First-principles data

| Compound | Symmetry | System | Functional | Remark | Result | experiment |
|---|---|---|---|---|---|---|
| ordered Ti0.5Hf0.5 | Pmm2, #25 | - | DFT (PBEsol) | - | density 9.838 g/cc; mean nearest-neighbour (NN) spacing 2.790 Å; lattice parameter along the a axis 2.987 Å; b-axis length 4.708 Å; c 8.152 Å; average distance from the Hf site to its first coordination shell 3.062 Å | - |
| TiSn2S3Se3 | Cm, #8 | - | optB88-vdW | - | formation energy per atom -0.64 eV/atom | - |
| rock-salt LaSb | Fm-3m | +0.5% biaxial strain in the (001) plane | PET-OMat-S (machine-learned potential) | - | softest optical mode frequency at q = 0 (negative if unstable) 103.3 1/cm | - |
| magnesium zinc oxide MgZn2O3 | Cmc2_1, #36 | - | DFT (PBE) | - | cell volume per atom 12.3 Å³/atom | - |
| yttrium aluminum oxide YAl3O6 | R3, #146 | - | DFT-LDA | - | ε(0) 13.2 | - |
| ordered Si0.5Ge0.5 | P6_3mc, #186 | biaxially strained by -4.5% in the (0001) plane | Tersoff (force field) | without LO-TO splitting | ω_max(Γ) 561 1/cm | Si0.5Ge0.5 (diamond-type random alloy, Fd-3m): highest zone-centre phonon = 490 cm⁻¹ (film, 300 K, Raman scattering) |
| PdFe2Co intermetallic | P-6m2, #187 | - | DFT (PBE) | - | formation energy per atom 0.10 eV/atom | - |
| gold tin antimonide AuSn8Sb | C222, #21 | biaxially strained by -1.6% in the (001) plane | DFT (PBE) | - | strain-induced change in total energy 2.081 meV/atom; average in-plane stress (σxx + σyy)/2 (tensile > 0) -0.637 GPa | - |
| potassium beryllium nitride KBeN | Cmce, #64 | - | PET-MAD-S 1.6 (machine-learned potential) | without LO-TO splitting | ω_max(Γ) 928 1/cm | - |
| magnesium iodide MgI2 | - | two-dimensional (2D) nanosheet | rSCAN | - | electron affinity χ 2.57 eV | - |
| MnNi intermetallic | Pm-3m, #221 | cell parameters taken from BeNi | DFT (PBEsol) | - | net spin moment 0.45 μB/atom | - |
| tantalum tungsten selenide TaWSe4 | - | two-dimensional (2D) nanosheet, uniaxially strained by +4.8% along a shortest lattice vector | DFT (PBE) | - | average DOS within approximately ±0.2 eV of the Fermi level 0.468 states/eV per atom; strain-induced change in total energy 20.97 meV/atom; σ2D (uniaxial, tensile positive) 4.019 N/m | - |
| SnGe2Si3N8 | Pm, #6 | +2% [001] uniaxial strain, lateral dimensions fixed | PBE+D3(BJ) | - | strain-induced change in total energy 4.249 meV/atom; σ_uniaxial (tensile > 0) 5.666 GPa | - |
| ordered Cd0.25Hg0.75Te | Cm, #8 | - | MACE-MPA-0 (machine-learned potential) | - | formation energy per atom -0.26 eV/atom | - |
| GaAl2PAs2 | P3m1, #156 | - | GW (G0W0@PBE) | - | calculated Eg 1.87 eV | - |
| tantalum titanium carbide Ta3Ti2C5 | I4/mmm, #139 | - | r2SCAN meta-GGA | - | formation energy per atom -0.89 eV/atom | - |
| NiB | P63/mmc | +1% biaxial strain in the (0001) plane | DFT (PBEsol) | without LO-TO splitting | ω_max(Γ) 1074 1/cm | - |
| LaIrPb3 intermetallic | I4mm, #107 | - | DFT-LDA | - | average DOS within approximately ±0.2 eV of the Fermi level 0.359 states/eV per atom | - |
| tin silicide SnSi5 | P2_1/m, #11 | biaxially strained by -1% in the (001) plane | r2SCAN+rVV10 | - | strain-induced change in total energy 2.528 meV/atom; average in-plane stress (σxx + σyy)/2 (tensile > 0) -1.881 GPa | - |
| MgCdZn2O4 | P3m1 | P3m1 order with 20% unlike pairs | DFT (PBEsol) | - | cell volume per atom 12.9 Å³/atom | - |
| copper chromium sulfide CuCrS2 | R3m, #160 | biaxially strained by -2% in the (0001) plane | MACE-MPA-0 (machine-learned potential) | - | strain-induced change in total energy 6.624 meV/atom; average in-plane stress (σxx + σyy)/2 (tensile > 0) -3.218 GPa | - |
| B6N5P | R32 | - | r2SCAN meta-GGA | doubtful: it includes the strain energy of another functional's geometry | formation energy per atom -0.88 eV/atom | - |
| zinc oxide ZnO | - | uniaxial [1-100] strain of +1.6% | MACE-MPA-0 (machine-learned potential) | - | cell volume per atom 12.5 Å³/atom | unstrained ZnO (P63mc): volume = 11.90 Å³/atom (293 K, diffraction) |
| Sr2TiZrO6 | P4/mmm | at 3 GPa | rigid-ion Morse (force field) | - | cell volume per atom 13.1 Å³/atom | - |
| Sc2Pd3Al3 intermetallic | P-4m2, #115 | (001) biaxial strain, ε∥ = +2.25%, ε⊥ = 0 | DFT-LDA | - | average DOS within approximately ±0.2 eV of the Fermi level 0.779 states/eV per atom | - |
| CdMg4S4Te | R3m, #160 | biaxially strained by -2% in the (0001) plane | DFT (PBE) | - | strain-induced change in total energy 6.075 meV/atom; average in-plane stress (σxx + σyy)/2 (tensile > 0) -1.887 GPa | - |
| Nb3TiN4 | P-6m2 | - | PET-OMat-S (machine-learned potential) | - | Voigt–Reuss–Hill shear modulus 196.7 GPa; Young's modulus E in the Hill approximation 483.6 GPa; elastic constant C11 549.3 GPa; elastic constant C12 167.4 GPa; elastic constant C13 136.3 GPa; elastic constant C33 710.4 GPa | - |
| B1 TiC | - | at 8 GPa | DFT-LDA | without LO-TO splitting | ω_max(Γ) 580 1/cm | - |
| ZnSiN2 | P-6m2, #187 | - | rVV10 | - | bulk modulus B0 106 GPa | - |
| Sn2CGe | P-4m2 | - | DFT (PBEsol) | - | cell volume per atom 21.6 Å³/atom | - |
| potassium platinum nickel hydride K4PtNiH4 | P4/mmm, #123 | - | DFT (PBE) | without LO-TO splitting | ω_max(Γ) 2006 1/cm | - |
| strontium hafnium titanium oxide Sr2HfTiO6 | P4/mmm, #123 | biaxially strained by +1% in the (001) plane | DFT (PBEsol) | - | (001) out-of-plane strain -0.476 % | - |